Simulation summary

DFT-PBE gives the (11-20) surface plane of Hg1 Mg3 S3 Se1 in No. 156 (10.3 Å film) an E_vac − E_VBM of 5.87 eV.

HSE06@PBE gives the (001) surface plane of rock salt AgCl in No. 225 (11.2 Å film) an E_vac − E_VBM of 6.78 eV. As measured, AgCl (Fm-3m) has an ionisation energy of 6 eV (photoemission threshold).

HSE06@PBE gives the (001) surface plane of S2 Sn1 in No. 227 (10.4 Å film) an E_vac − E_VBM of 6.59 eV. In experiments on S2 Sn1 (2H polytype, hexagonal layered, P-3m1), the ionisation energy is 6.44 eV (single crystal, (001) face, 300 K, XPS valence band and secondary electron cut-off).

BLYP gives the (100) surface of SnSi3 in Pmn21 (6.0 Å film, hydrogen-capped) an E_vac − E_VBM of 4.62 eV.

DFT-PBEsol gives a (110) film of BaS (about 11 Å thick, with Pb for the outermost Ba) an E_vac − E_VBM of 5.25 eV.

DFT-PBEsol predicts that the (11-20) surface plane of Ga1 In1 O4 Zn1 in No. 160 (6.6 Å film) has an E_vac − E_VBM of 6.38 eV.

DFT-PBE gives a (110) film of PbSe (about 15 Å thick, with Cd for the outermost Pb) an E_vac − E_VBM of 4.71 eV.

DFT-PBEsol predicts that the (11-20) surface of wurtzite ZnSe in P63mc (7.9 Å film) has an E_vac − E_VBM of 5.86 eV. Measurements on ZnSe (F-43m) find an ionisation energy of 6.76 eV.

HSE06@PBE predicts that the (110) surface plane of tetragonal GeS2 in No. 122 (7.9 Å film) has an E_vac − E_VBM of 7.38 eV.

hybrid DFT (HSE06) predicts that the (10-10) surface of MgZnSe2 in P63mc (3.6 Å film) has an E_vac − E_VBM of 6.64 eV.

DFT-PBEsol gives the (110) surface plane of zinc blende GaN in No. 216 (6.4 Å film) an E_vac − E_VBM of 5.85 eV. In the lab, GaN (P63mc) shows an ionisation energy of 7.5 eV (p-type; sum of electron affinity and band gap).

DFT-PBE predicts that the (010) surface plane of As4 Ba3 Zn2 in No. 12 (4.5 Å film) has an E_vac − E_VBM of 2.69 eV.

DFT-PBEsol gives the (11-20) surface plane of Cd1 Mg1 S1 Te1 in No. 156 (6.5 Å film) an E_vac − E_VBM of 5.80 eV.

RPBE+D3 gives the (10-10) surface plane of wurtzite ZnTe (15.1 Å film) an E_vac − E_VBM of 5.11 eV. Experimentally, ZnTe (phase not stated) has an ionisation energy of 5.76 eV (photothreshold).

DFT-PBEsol gives the (100) surface of Pb2SnSeTe2 in Imm2 (4.4 Å film) an E_vac − E_VBM of 4.34 eV.

rev-vdW-DF2 gives the (110) surface plane of Cu1 Sc1 Se2 in No. 122 (8.0 Å film) an E_vac − E_VBM of 5.94 eV.